Calculated properties

A (100)-oriented surface of RuNiGe$_2$ (space group P2$_1$) (14.3 Å thick) was studied in DFT-PBE, where its mean nearest-neighbour (NN) spacing equals 2.437 Å, its z$_{max}$ − z$_{min}$ of the slab's atomic positions equals 12.90 Å and its closest atom–atom distance equals 2.374 Å.

A neutral v$_{\mathrm{S}}$ center (4-fold site) in Nb$_4$VS$_8$ (space group P6$_3$/mmc) (26-atom host supercell, chemical potentials taken from the elemental phases) was studied in SevenNet-l3i5 (machine-learned potential), where its E$_{form}$ equals 2.96 eV.

Within DFT-PBEsol, the (10-10) surface of Sc2InN3 (space group P-3m1) (5.6 Å film) is found to have a surface energy per unit area of 2.89 J m-2.

Within DFT (LDA), a two-dimensional (2D) nanosheet of boron nitride (BN) (space group P-6m2) (thickness of 3 layers) is found to have an ionization energy of 6.12 eV.

anti-K2NiF4-type Ca$_4$P$_2$O was studied in PET-MAD-S 1.6 (machine-learned potential), where its V/N equals 21.6 Å³ per atom.

Within DFT-r2SCAN, HfTiN (space group Cmmm) is found to have a N(E) within ~0.2 eV of E$_F$ of 0.425 states/eV per atom.

bunsenite (nickel(II) oxide) was studied in DFT-PBE (remark: not the ground state; doubtful), where its V/N equals 9.0 Å³ per atom. In experiments on NiO (Fm-3m), the volume is 9.12 Å³/atom (diffraction).

Within WC, a (10-10)-oriented surface of CdSn$_2$Te$_3$ (space group P-3m1) (3.9 Å thick) is found to have a surface energy per unit area of 0.48 J m-2.

Within DFT-HSE06, a neutral Te vacancy in rock-salt SnTe (space group Fm-3m) (32-atom cell) is found to have a calculated widest band gap in the vicinity of the Fermi level of 0.257 eV and a calculated electronic gap between occupied and empty levels of 0.257 eV. In the lab, undoped SnTe (rock salt, Fm-3m) shows a band gap of 0.18 eV.

B substituting for C (next to 3 Ti and 3 Zr) in ZrTi2C3 (space group P-3m1) (1 in 12) was studied in PET-OMAD-S (machine-learned potential), where its substitutional energy equals 1.30 eV.

Within r2SCAN+rVV10, InGaN2 (space group Pm) is found to have a calculated energy gap of 0.52 eV. As measured, In0.5Ga0.5N (alloy, wurtzite, P63mc) has a band gap of 1.75 eV (film, 295 K, optical absorption).

ZnSiN2 (space group P3m1) was studied in PET-MAD-S 1.6 (machine-learned potential), where its bulk modulus B equals 185 GPa.